Pt4CoAl5 (space group P4/mmm), +1.5% shear strain between [001] and [100]
functional: LDA
remark: doubtful: the run may have ended in a false, metastable or unconverged electronic or spin state
total magnetic moment per atom: 0.04 μ_B/atom

S₂Se₂Sn₂Te₂Ti (space group C2/m)
functional: LDA
DOS within ~0.2 eV of EF: 0.335 states/eV per atom

Ba₂O₁₀P₂U (space group C2/m), (100) biaxial strain, ε = +0.75%
functional: HSE06
theoretical energy band gap: 4.37 eV

Bi₄CdPd₃Sr₂ (space group P4̄m2)
functional: PET-MAD-S 1.6 (machine-learned potential)
remark: without LO-TO splitting
highest-frequency Γ mode without LO–TO splitting: 160 1/cm

C₄H₄N₆S₂ (space group C2/c), at 8 GPa
functional: r²SCAN+D3(BJ)
lattice parameter along the a axis: 12.40 angstrom
cell parameter along the b axis: 5.528 angstrom
c lattice constant: 9.764 angstrom
theoretical density: 2.326 g cm⁻³
average nearest-neighbour interatomic distance: 1.242 angstrom
shortest center-to-vertex distance in the N coordination polyhedron: 1.048 angstrom
observed: C4H4N6S2 (C2/c): a = 14.052, b = 6.404, c = 9.928 Å (single crystal, 293 K, single-crystal X-ray diffraction, on the paper's own axes)

TiFeCoGa (space group F-43m)
functional: PBEsol
theoretical energy band gap: 0.00 eV

SrRh2SiGe (space group P4/nmm)
functional: SCAN
remark: doubtful: it includes the strain energy of another functional's geometry
enthalpy of formation: -0.87 eV atom⁻¹

Br₃CsMn (space group Pm3̄m)
functional: HSE06
theoretical density: 4.455 g cm⁻³
average nearest-neighbour interatomic distance: 2.935 angstrom
lattice parameter along the a axis: 5.422 angstrom
average distance from the Br site to its 2 nearest neighbors: 2.711 angstrom
observed: Br3CsMn (CsNiCl3 type, P63/mmc): density 4.34 g/cm³ (X-ray density)

CSe2 (space group Pnma)
functional: rVV10
theoretical Eg (direct): 1.924 eV

AgAuTi₂ (space group Pmma)
functional: SCAN
DOS within ~0.2 eV of EF: 0.533 states/eV per atom

AgAs₂In₃Te₂ (space group P4̄m2), shear strain of +2.25% between the [001] and [100] directions
functional: OFR2
theoretical energy band gap: 0.00 eV

Al₂BaNbO₆ (space group I4̄2m)
functional: PBEsol
DOS within ~0.2 eV of EF: 0.590 states/eV per atom

AgGe₂Nb (space group P4/nmm)
functional: LDA
enthalpy of formation: -0.23 eV atom⁻¹

C₈H₇BrO₂ (space group P1̄)
functional: rVV10
theoretical Eg (direct): 2.269 eV

CoMn₃W₂ (space group R3̄m)
functional: PBEsol
optical reflectance for 589 nm light: 64.56 %
index of refraction at 589 nm: 3.173
extinction coefficient at 589 nm: 4.289
index of refraction at 193 nm: 1.039
extinction coefficient at 193 nm: 2.701

GaO₃V (space group P6₃/mmc)
functional: LDA
total magnetic moment per atom: 0.40 μ_B/atom

Co₂Fe₂Ni₂Pd (space group Cm), R3m-type order, 0% pairs of dissimilar atoms
functional: HSE06
remark: doubtful: it includes the strain energy of another functional's geometry
energy difference ΔE with respect to the Pm arrangement having 46% dissimilar-atom pairs: 61.41 meV atom⁻¹

AuSn (space group Pm3̄m)
functional: HSE12
DOS within ~0.2 eV of EF: 0.342 states/eV per atom
mean Fermi velocity ⟨vF⟩: 15.68 10⁵ m/s
E − E(P63/mmc): 191.7 meV atom⁻¹

CaO₃Ti (space group P4mm)
functional: PBEsol
volume: 11.6 Å³ per atom
observed: CaO3Ti (Pnma): volume 11.18 Å³/atom (diffraction)

Br₃CsPb (space group Cmcm), -2% uniaxial strain parallel to [100]
functional: N12
strain-induced change in total energy: 1.214 meV atom⁻¹
uniaxial tensile stress (negative in compression): -0.427 GPa

BiNbO₆Sn₂ (space group R3), +3% uniaxial strain parallel to [112̄0]
functional: rev-vdW-DF2
hole effective mass mh* harmonically averaged over directions: 0.695 mₑ
strain-induced change in total energy: 4.885 meV atom⁻¹
uniaxial tensile stress (negative in compression): 3.034 GPa

FeIrSi₂Y (space group I4̄m2), (001) biaxial strain, ε = +1%
functional: r²SCAN
DOS within ~0.2 eV of EF: 0.393 states/eV per atom
strain-induced change in total energy: 3.289 meV atom⁻¹
average in-plane stress (tensile positive): 3.378 GPa

Eu4MgIn3 (space group R-3m)
functional: PBEsol
enthalpy of formation: -0.44 eV atom⁻¹

BaO₆SrZr₂ (space group Amm2), (100) biaxial strain, ε = -2%
functional: HSE06@PBE
theoretical Eg (direct): 5.377 eV

Rb4NaH5 (space group R-3m)
functional: HSE06
enthalpy of formation: -0.15 eV atom⁻¹

C₆V₅ (space group Cmmm)
functional: PET-OMat-S (machine-learned potential)
remark: without LO-TO splitting
highest-frequency Γ mode without LO–TO splitting: 1262 1/cm

Pt2Cu3Al2 (space group R3m)
functional: vdW-DF2
theoretical energy band gap: 0.00 eV

Co₃Fe₂Ge (space group P3̄m1)
functional: PBEsol
theoretical energy band gap: 0.00 eV

AlCoNb (space group P6₃/mmc)
functional: PBEsol
elastic stiffness constant C33: 331.6 GPa
elastic stiffness constant C44: 70.77 GPa
Poisson's ratio νH in the Hill approximation: 0.348
longitudinal wave speed cL in a polycrystal: 6.252 km/s
transverse elastic wave velocity in the polycrystal: 3.020 km/s
Debye characteristic temperature from elastic data: 420.1 K

Al5NP2As2 (space group R3m)
functional: PBEsol
volume: 19.2 Å³ per atom

SnAg3Au3In5 (space group P3m1)
functional: HSEsol
volume: 22.0 Å³ per atom

AsInSr (space group P6̄m2)
functional: TM
enthalpy of formation: -0.59 eV atom⁻¹